Calculated properties

| crystal | symmetry | system | method | remark | result | measured |
|---|---|---|---|---|---|---|
| Mn2OS | P-6m2 | at 10 GPa | optB88-vdW | - | DOS within ~0.2 eV of EF 0.616 states/eV per atom; mean Fermi speed 2.705 10⁵ m/s; DOS spin polarization near EF -59.90 %; max. atomic spin moment ms 2.176 μB | - |
| GeSi2O6 | C222 | +2.25% biaxial strain in the (001) plane, other dimensions held | DFT-PBE | - | average nearest-neighbor distance 1.652 Å; distance from germanium to the closest atom in its first coordination shell 1.761 Å; d_max from Ge to its first coordination shell 1.761 Å | - |
| Ga3AlP3Sb | Pmm2 | on the lattice of Ga3AlAs3Sb | DFT (LDA) | - | bulk elastic modulus 53 GPa | - |
| B3NPAs | P3m1 | - | PET-MAD-S 1.6 (machine-learned potential) | - | average volume per atom 10.5 Å3/atom | - |
| Ti2Co3Al3 | P-4m2 | +1.5% biaxial strain in the (001) plane | DFT-PBE | - | average volume per atom 13.5 Å3/atom | - |
| Ir2Ni2SiGe | P3m1 | at 2.5 GPa | DFT-PBEsol | - | average volume per atom 12.5 Å3/atom | - |
| PdO8ICl | R3 | - | r²SCAN+rVV10 | doubtful | DOS within ~0.4 eV of EF 0.490 states/eV per atom | - |
| HfSnO4 | Cmmm | -1% uniaxial strain along [001] | DFT-PBE | without LO-TO splitting | highest optical phonon frequency at Γ 741 cm^-1 | - |
| TiMoAgCu2 | I4mm | - | MACE-MPA-0 (machine-learned potential) | - | stiffness matrix element C44 68.15 GPa; Hill-averaged Poisson ratio 0.368; longitudinal wave velocity of the polycrystalline aggregate 4.678 km s⁻¹; transverse wave speed cT in a polycrystalline solid 2.138 km s⁻¹; ΘD (elastic) 291.5 K | - |
| PbCo3Mn4O12 | R-3 | - | PBE+U | - | magnetic moment 1.05 Bohr magnetons per atom | - |
| Mg2CdZn5O8 | R3m | +0.75% biaxial strain in the (0001) plane | SevenNet-0 (machine-learned potential) | - | E_strain 0.926 meV atom⁻¹; ⟨σ∥⟩ (tension positive) 1.520 GPa | - |
| W2SSe3 | - | 2D form, +2% uniaxial strain in its plane, at right angles to a shortest lattice vector | DFT-PBEsol | doubtful | VBM depth below vacuum 5.13 eV | - |
| Ba2SrTi3O9 | P3m1 | +1.5% biaxial strain in the (001) plane | DFT-PBE | doubtful: the cells may differ in a second way, such as a distortion that only some of them made, so their differences needn't come from the stated change | average volume per atom 13.5 Å3/atom | - |
| KPt2S3 | R-3m | - | DFT-PBEsol | doubtful | ⟨ε∞⟩ 8.476; polarization-averaged long-wavelength refractive index 2.911 | - |
| RuNiGe2 | P4/mmm | on the lattice of RuNiSi2 | DFT-r2SCAN | - | DOS within ~0.2 eV of EF 0.349 states/eV per atom; mean Fermi speed 5.380 10⁵ m/s | - |
| thortveitite-type Mg2As2O7 | C2/m | +1% biaxial strain in the (001) plane | DFT-PBE | - | average volume per atom 12.4 Å3/atom | unstrained Mg2As2O7 (C2/m): volume 11.77 Å³/atom (diffraction) |
| BP | P63/mmc | - | rev-vdW-DF2 | - | density ρ 2.170 g cm⁻³; average nearest-neighbor distance 1.856 Å; cell parameter a 3.214 Å; c-axis length 7.146 Å; average distance from the P site to its 3 nearest neighbors 1.856 Å | BP (diamond-like, F-43m): density 2.966 g/cm³ |
| AuCu3-type LaPd3 | - | - | rev-vdW-DF2 | without LO-TO splitting | highest optical phonon frequency at Γ 161 cm^-1 | - |
| YGa2Al2N5 | Cm | - | DFT-PBE | - | E_form -0.71 eV per atom | - |
| TaZrCN | P3m1 | +1.2% uniaxial strain along [1-100] | DFT-PBE | - | DOS within ~0.2 eV of EF 0.738 states/eV per atom; mean Fermi speed 2.905 10⁵ m/s; E_strain 2.082 meV atom⁻¹; uniaxial stress (tension positive) 4.745 GPa | - |
| NaSmS2 | R-3m | - | PET-OMat-S (machine-learned potential) | - | average volume per atom 24.1 Å3/atom | - |
| GeSiC2 | R3m | on the lattice of SnSiC2 | DFT-PBEsol | without LO-TO splitting | highest optical phonon frequency at Γ 660 cm^-1 | - |
| CdSnN2 | R3m | - | PET-MAD-S 1.6 (machine-learned potential) | - | E_form 0.25 eV per atom | - |
| Hg3Zn5S8 | P3m1 | +3% biaxial strain in the (0001) plane, other dimensions held | Stillinger-Weber (force field) | - | E_strain 23.66 meV atom⁻¹; ⟨σ∥⟩ (tension positive) 5.513 GPa | - |